Computed values

[PBEsol] rhombohedral ordered Hg0.5Mg0.5S (R3m): compression modulus = 59 GPa
[PET-OMat-S (machine-learned potential)] tetragonal NbTi4Mo5 (P4/mmm): arithmetic mean of the Voigt and Reuss shear moduli = 8.84 GPa, polycrystalline Young's modulus (Hill) = 26.07 GPa, C11 = 222.1 GPa, C12 = 143.8 GPa, C13 = 151.7 GPa, C33 = 216.9 GPa
[WC] tetragonal SrNbPSe2 (P4/mmm) (remark: doubtful): DOS near E_F (about ±0.2 eV) = 0.399 states/eV per atom
[PBE0] triclinic C16H11N3 (P-1), at p = 1 GPa: calculated smallest direct gap = 3.207 eV
[r2SCAN] cubic PdSi (F-43m): ρ_calc = 5.649 g/cm³, ⟨d_NN⟩ = 2.342 Å, a-axis lattice constant = 5.408 Å, d_min(Pd–any atom) = 2.342 Å [experiment: PdSi (MnP type, Pnma): density 7.62 g/cm³ (X-ray density)]
[revTPSS] trigonal MnPbTeO6 (P312) (remark: not the ground state): calculated band gap = 1.19 eV
[r2SCAN+D3(BJ)] triclinic C4H10Se (P1), +1.5% biaxial (010) strain at constant perpendicular cell length (remark: doubtful): effective mass of electrons = 1.04 m_e
[MACE-MPA-0 (machine-learned potential)] CsAu2P (I41/amd): formation enthalpy = -0.45 eV per atom
[MACE-MPA-0 (machine-learned potential)] Mn5Co (P-62m), +3% shear strain between [0001] and [11-20]: strain-induced change in total energy = 1.659 meV atom⁻¹, σ_shear = 1.652 GPa
[r2SCAN] monoclinic ordered TlBr0.8I0.2 (C2/m): shortest center-to-vertex distance in the Tl coordination polyhedron = 3.311 Å, longest center-to-vertex distance in the Tl coordination polyhedron = 3.501 Å
[r2SCAN] orthorhombic Co2PtAl4 (Imm2): DOS near E_F (about ±0.2 eV) = 0.437 states/eV per atom, arithmetic mean of the Voigt and Reuss shear moduli = 68.41 GPa, polycrystalline Young's modulus (Hill) = 179.3 GPa, Poisson's ratio from the Hill-averaged bulk and shear moduli = 0.310, polycrystalline longitudinal sound velocity = 5.739 km s⁻¹, isotropic aggregate V_S = 3.010 km s⁻¹
[BEEF-vdW] AgCu (P4/mmm), -2% uniaxial strain along [100]: mean atomic volume = 15.4 Å^3/atom
[PET-OMat-S (machine-learned potential)] cubic TiCoP (F-43m): mean atomic volume = 13.5 Å^3/atom
[MACE-MPA-0+D3(BJ) (machine-learned potential)] tetragonal LiLa2AuO2Se2 (P-4m2): lowest zone-center optical phonon frequency (negative if imaginary) = 30.70 1/cm
[AM05] ZnTe (P63/mmc): DOS near E_F (about ±0.2 eV) = 0.289 states/eV per atom, average Fermi velocity = 5.482 10⁵ m/s
[PBEsol] rhombohedral ordered Zr0.5Ti0.5NiSi (R3m) (remark: without LO-TO splitting): highest optical phonon frequency at Γ = 359 1/cm
[PBEsol] monoclinic Ag2SiTe3 (Cm), under +4.5% shear between [100] and [010]: DOS near E_F (about ±0.4 eV) = 0.399 states/eV per atom, strain-induced change in total energy = 0.294 meV atom⁻¹, σ_shear = 0.116 GPa
[HISS] cubic LuFeZn4 (F-43m): mean atomic volume = 16.0 Å^3/atom
[LDA+U] ErSBr (Pmmn): max. atomic spin moment m_s = 2.942 μB
[PET-OMat-S (machine-learned potential)] MnZnSc4Se8 (F-43m): formation enthalpy = -1.37 eV per atom
[r2SCAN] rhombohedral Ag3NO3Se (R3c), uniaxially strained by +0.5% along [1-100] (remark: doubtful): directionally averaged hole effective mass (harmonic mean) = 1.529 m_e
[LDA+U] triclinic Ge8H24N6NiO4 (P-1): max. atomic spin moment m_s = 1.707 μB
[HSE06] rhombohedral ordered Zn0.5Hg0.5S0.25Se0.75 (R3m): ρ_calc = 6.558 g/cm³, ⟨d_NN⟩ = 2.493 Å, a-axis lattice constant = 4.148 Å, c-axis lattice parameter = 40.84 Å, mean bond length between the Zn site and its 4 nearest neighbours = 2.486 Å
[DD-PBE0] cubic NaSrSnNbO6 (F-43m): calculated smallest direct gap = 5.586 eV
[LDA] beta-WB, uniaxial strain ∥ [010]: +1.6%, transverse dimensions constant: calculated band gap = 0.00 eV [experiment: unstrained WB (Cmcm): band gap 0 eV (a metal, no gap)]
[PET-OMat-S (machine-learned potential)] monoclinic Ag2CdSnSTe3 (Cm), Cm configuration, 50% heteroatomic pairs: mean atomic volume = 32.2 Å^3/atom
[r2SCAN] orthorhombic Ti2Cu3Al (Cmmm): net magnetization = 0.30 μB per atom
[r2SCAN] tetragonal Ta3HfO8 (I4/mmm): formation enthalpy = -2.81 eV per atom
[MACE-MPA-0 (machine-learned potential)] tetragonal MgFe2B2 (I4/mmm) (remark: not the ground state): C44 = 83.62 GPa, Poisson's ratio from the Hill-averaged bulk and shear moduli = 0.296
[PET-OMat-S (machine-learned potential)] tetragonal ordered ZrTa1.5Nb0.5N (P4mm), +1.6% biaxial (001) strain at constant perpendicular cell length: strain-induced change in total energy = 9.584 meV atom⁻¹, direction-averaged in-plane stress σ_ip (positive for tension) = 5.978 GPa
[AM05] AlB2-type NbB2 (P6/mmm): power reflection coefficient at 589 nm = 72.00 %, RI at 589 nm = 1.991, optical extinction coefficient at a wavelength of 589 nm = 4.415, RI at 193 nm = 2.470, optical extinction coefficient at a wavelength of 193 nm = 2.196
[HLE16] trigonal Ti2SnS6 (P-3m1): effective mass of electrons = 1.13 m_e